First-principles data

[DFT-PBEsol] NaLaPb₂O₆ [P4/mmm] (remark: without LO-TO splitting): maximum zone-center phonon frequency (no LO-TO splitting) = 617 1/cm
[PBE+D3(BJ)] vanadium diiodide [P3̄m1]: bulk elastic modulus = 23 GPa; vs observed: bulk modulus = 27.4 GPa
[DFT-PBEsol] Fe₃Co₁₀Pt [P3m1], biaxial ε∥ = +2%, (0001) plane: mean atomic volume = 11.3 Å³/atom
[LAK] alpha-iron(III) oxide, ferromagnetically ordered: maximum atom-resolved spin moment = 4.210 μ_B; vs observed: Fe2O3 (R-3c): ordered moment = 4.22 μB (for Fe)